{"compound": "Co₃Ga₂Zn₂", "space_group": "R3̄m, rhombohedral", "method": "PET-OMat-S (machine-learned potential)", "volume [Å³ per atom]": 13.3}
{"compound": "HZn2PS5", "space_group": "P-1", "method": "SevenNet-0 (machine-learned potential)", "volume [Å³ per atom]": 20.8}
{"compound": "Ca3NiMnO6", "space_group": "R-3c", "system": "-2.4% biaxial strain in the (11-20) plane", "method": "r²SCAN", "remark": "not the ground state", "volume [Å³ per atom]": 11.1}
{"compound": "Ca₃TaO₆", "space_group": "C2/m, monoclinic", "system": "+4.5% biaxial strain in the (100) plane", "method": "AM05", "volume [Å³ per atom]": 14.2}
{"compound": "Y3Os2Au", "space_group": "P4/mmm", "method": "PBEsol", "volume [Å³ per atom]": 20.1}
{"compound": "PdCu2Ag", "space_group": "P4/mmm", "method": "HSE12s", "volume [Å³ per atom]": 14.2}
{"compound": "C₂₂H₂₄S₂", "space_group": "P1̄, triclinic", "system": "at 3 GPa", "method": "rVV10", "remark": "doubtful: the cell isn't fully relaxed", "volume [Å³ per atom]": 7.9, "observed": "C22H24S2 (P-1) at ambient pressure: volume = 9.79 Å³/atom (300 K, diffraction)"}
{"compound": "SrAg₃Al₂", "space_group": "P6/mmm, hexagonal", "system": "-3% uniaxial strain along [0001]", "method": "r2SCAN+rVV10", "volume [Å³ per atom]": 20.3}
{"compound": "Ca2Cu3AlGe4", "space_group": "P-4m2", "method": "r²SCAN", "volume [Å³ per atom]": 17.6}
{"compound": "MgTiCl₆", "space_group": "P3̄, trigonal", "method": "PET-OMAD-S (machine-learned potential)", "volume [Å³ per atom]": 24.3}
{"compound": "Y₂NiO₄", "space_group": "I4/mmm, tetragonal", "method": "PBEsol", "volume [Å³ per atom]": 11.6}
{"compound": "chalcopyrite CuAlS₂", "system": "+1% biaxial strain in the (001) plane", "method": "r²SCAN", "volume [Å³ per atom]": 18.5, "observed": "unstrained CuAlS2 (I-42d): volume = 18.57 Å³/atom (diffraction)"}
{"compound": "β-YbBO₃", "method": "r²SCAN", "volume [Å³ per atom]": 11.2, "observed": "YbBO3 (P63/mcm): volume = 10.53 Å³/atom (diffraction)"}
{"compound": "ZnSnSSe", "space_group": "P63mc", "method": "r2SCAN+rVV10", "volume [Å³ per atom]": 26.1}
{"compound": "YLuIn₂O₆", "space_group": "P3̄m1, trigonal", "method": "r²SCAN", "volume [Å³ per atom]": 14.0}
{"compound": "Ti₆C₃N₂", "space_group": "C2/m, monoclinic", "method": "optPBE-vdW", "volume [Å³ per atom]": 11.0}